crystal, symmetry, system, theory, remark, result, observed
LuBiC₃N₆, "R3, no. 146", -, r2SCANh, -, calculated band gap 3.8 eV, -
pyrite-type SiN₂, -, "+2.4% [001] uniaxial strain, lateral dimensions fixed", GFN1-xTB (tight binding), -, calculated minimum direct band gap 6.865 eV, -
La₂CoIn₈, "P4/mmm, no. 123", -, DFT (r2SCAN), -, density 7.652 g/cm^3; mean nearest-neighbour distance 3.049 Å; length of lattice vector a 4.679 Å; cell parameter along the c axis 12.44 Å; average nearest-neighbor distance at the 8-coordinate Co site 2.738 Å, -
Al3Se2S, P3m1, -, PET-OMat-S+D3(BJ) (machine-learned potential), -, elastic stiffness coefficient c44 9.00 GPa; ν_H 0.248, -
BaPd₂S₄, "P2₁/m, no. 11", -, DFT (PBEsol), -, mean atomic volume 21 Å³/atom, -
indium orthovanadate-V, -, +2% (100) biaxial strain, HLE17, -, reciprocal of the direction-averaged inverse hole effective mass 1.384 m0, -
Pt₆Zn₃Al₂Ga, "Cmmm, no. 65", -, PET-OMat-S (machine-learned potential), -, formation energy from the elements -0.7 eV per atom, -
C₆H₁₈SSi₂, "C2/c, no. 15", at 2 GPa, HSE06+D3, -, distance from H to its farthest first-shell neighbor 1.091 Å; volume strain ε_V -13.59 %, -
SrTa₄O₁₁, "P6₃22, no. 182", +2% strain applied along the [11̄00] axis, hybrid DFT (HSE06), -, calculated minimum direct band gap 5.221 eV, -
Ni₇Ge₂Si₂, "P3m1, no. 156", at 9 GPa, DFT (r2SCAN), -, mean atomic volume 11 Å³/atom, -
Ti₄ZrTe₁₀, "P3̄m1, no. 164", -, rev-vdW-DF2, -, formation energy from the elements -0.8 eV per atom, -
LuFe₂O₄, "R3̄m, no. 166", -, DFT (r2SCAN), -, average DOS within approximately ±0.2 eV of the Fermi level 0.395 states/eV per atom; spin polarisation of the electronic states near the Fermi level -100 %; maximum local spin moment 3.909 μ_B, -
MgHgS₂, "Pmc2₁, no. 26", -, SevenNet-l3i5 (machine-learned potential), -, formation energy from the elements -0.8 eV per atom, -
CuPbF₆, "R3̄, no. 148", -, DFT-LDA, -, magnetization M 0.1 μB/atom, -
As₄SO₇, "P1̄, no. 2", at 3 GPa, r2SCAN+D3(BJ), -, calculated minimum direct band gap 3.134 eV, -
Ni₃PdInBi, "P6̄m2, no. 187", -, PET-OMat-S (machine-learned potential), without LO-TO splitting, highest optical phonon frequency at Γ 198 1/cm, -
Cs₃SO₄H, "P4̄3m, no. 215", "+2% [111] uniaxial strain, lateral dimensions fixed", DD-PBE0, -, calculated band gap 5.6 eV, -
Cu6SbSn, P-6m2, -, DFT (r2SCAN), -, average DOS within approximately ±0.2 eV of the Fermi level 0.229 states/eV per atom, -
K₆Na₆BiSb₃, "Cm, no. 8", -, r2SCAN0, -, calculated band gap 1.5 eV, -
indium(II) telluride, "Pm3̄m, no. 221", at 6 GPa, DFT-LDA, -, mean atomic volume 24 Å³/atom, InTe (Fm-3m) at ambient pressure: volume 29.22 Å³/atom (diffraction)
Hf₃NiO, "Cmcm, no. 63", with the lattice vectors of Hf₃NiN, DFT (r2SCAN), -, average DOS within approximately ±0.2 eV of the Fermi level 0.628 states/eV per atom; Voigt–Reuss–Hill shear modulus 85.80 GPa; VRH-averaged elastic modulus E 221.4 GPa; ν_H 0.290; longitudinal sound speed in the polycrystalline material 4.709 km s⁻¹; S-wave velocity of the polycrystalline material 2.559 km s⁻¹, -
BaSr₃S₄, "P4/mmm, no. 123", -, RS-DDH, -, calculated minimum direct band gap 3.649 eV, -
Ti₃Ta₂N₄, "C2/m, no. 12", at 4 GPa, TM, -, average DOS within approximately ±0.2 eV of the Fermi level 0.385 states/eV per atom, -
MnFe₄Co₄Ni, "P4mm, no. 99", -3% strain applied along the [110] axis, DFT (PBEsol), -, magnetization M 1.4 μB/atom, -